First-principles data

| compound | space group | case | theory | remark | result | experiment |
|---|---|---|---|---|---|---|
| NiAgAl3 | P3m1 | +3.6% biaxial strain in the (0001) plane | r2SCAN+rVV10 | - | density of states N(E) averaged over approximately EF ± 0.4 eV 0.205 states/eV per atom; elastic strain energy 32.11 meV atom⁻¹; mean in-plane normal stress in the tension-positive convention 8.726 GPa | - |
| monoclinic sodium hydroxide | P2_1/m | - | PBEsol | - | electron effective mass 0.46 mₑ | - |
| GeScSb3S7 | P3m1 | -1% uniaxial strain along [0001] | PBEsol | doubtful: it includes the strain energy of another functional's geometry | elastic strain energy -1.003 meV atom⁻¹ | - |
| TaNb3Co8 | R3m | +3% biaxial strain in the (0001) plane | r²SCAN | - | density of states N(E) averaged over approximately EF ± 0.4 eV 1.462 states/eV per atom | - |
| ZrMoN2 (zirconium molybdenum nitride) | P3m1 | - | PBEsol | - | theoretical density 8.229 g/cm^3; average nearest-neighbour interatomic distance 2.207 Å; lattice parameter along the a axis 2.949 Å; c-axis lattice parameter 17.30 Å; mean Zr-site bond distance (CN = 6) 2.281 Å | - |
| delta′-niobium nitride | - | - | AM05 | - | mean atomic volume 10.4 Å³/atom | volume = 10.55 Å³/atom (diffraction) |
| Zn2SSe | P-4m2 | - | PET-OMat-S+D3(BJ) (machine-learned potential) | - | mean atomic volume 21.0 Å³/atom | - |
| willemite-II silicon nitride | - | [001]–[110] shear strain: +1.12% | HSE06@PBE | - | theoretical E_gap 5.45 eV | unstrained Si3N4 (amorphous): band gap = 5.0 eV (approximate value) |